PBE+D3 predicts that Co$_3$V (space group P6$_3$/mmc, no. 194) has a volume of 10.5 Å³/atom. Experimentally, Co3V (P6/mmm) has a volume of 11.21 Å³/atom (diffraction).
r2SCAN+D4 gives ilmenite-type TiCoO$_3$ (remark: with HSE06's ε∞) a highest phonon at Γ with LO-TO splitting of 781 cm⁻¹.
HSE06+D3 predicts that A15 GaMo$_3$ (space group Pm-3n, no. 223) has a formation energy of -0.22 eV/atom. In the lab, it shows a formation enthalpy of -66.4 kJ/mol (powder, high-temperature direct synthesis calorimetry).
r2SCAN-L predicts that cubic BaF$_2$ (space group Fm-3m, no. 225) (remark: without LO-TO splitting) has a highest zone-center phonon of 241 cm-1. Experiment gives it a highest zone-centre phonon of 240.9 cm⁻¹ (fluorite, single crystal, 300 K, Raman spectroscopy).
r2SCAN meta-GGA gives Sn$_2$K$_2$S$_5$ (space group C2/c, no. 15) a lattice constant a of 11.137 Å, a lattice constant b of 7.843 Å, a lattice constant c of 11.696 Å and a cell angle β of 108.30 degrees.
PBE0 predicts that α-FeBiO$_3$ has an isotropic shear modulus of 35.2 GPa, an isotropic Young's modulus of 94.1 GPa, an isotropic Poisson's ratio of 0.338, an elastic constant C11 of 218 GPa, an elastic constant C12 of 106 GPa and an elastic constant C13 of 31.5 GPa. Experiment gives it a C11 of 215 GPa (by acoustic pump-probe spectroscopy, on a single crystal).
PET-MAD, harmonic, on a structure that the potential relaxed and DFT didn't predicts that NaCl has a TO phonon at Γ of 173 cm⁻¹. In experiments on it, the zone-centre TO phonon is 162 cm⁻¹ (NaCl type).
B3LYP predicts that Cu$_2$SrO$_2$ (space group I4$_1$/amd, no. 141) has a volume of 15.5 Å³/atom.
rev-vdW-DF2 gives B1 KBr an elastic constant C33 of 40.7 GPa, an elastic constant C44 of 5.0 GPa and an elastic constant C66 of 5.0 GPa. Experiment gives it a C44 of 5 GPa (NaCl type, single crystal).
HSEsol gives CdCl2-type CoCl$_2$ a volume of 22.0 Å³/atom. Experimentally, CoCl2 (R-3m) has a volume of 21.09 Å³/atom (diffraction).
revTPSS predicts that forsterite (Mg2SiO4) (space group Pnma) has a lattice constant a of 10.225 Å, a lattice constant b of 5.999 Å and a lattice constant c of 4.775 Å. When it is measured, a = 10.203, b = 5.982, c = 4.752 Å (295 K, diffraction, on the paper's own axes).
r2SCAN+D3 predicts that YbFe2O4 (space group R-3m) has a formation energy of -2.26 eV/atom.